With mBJ, we obtain for Ba5Nb4O15 (P-3m1) (on the r2SCAN structure) a calculated band-gap energy of 3.52 eV. When it is measured, the band gap is 3.59 eV (powder, UV-vis diffuse reflectance). With DFT-LDA, we obtain for Bi$_7$O$_5$F$_{11}$ (C2) an atomic volume of 14.1 A^3/atom. Experiment gives it a volume of 14.85 Å³/atom (293 K, diffraction).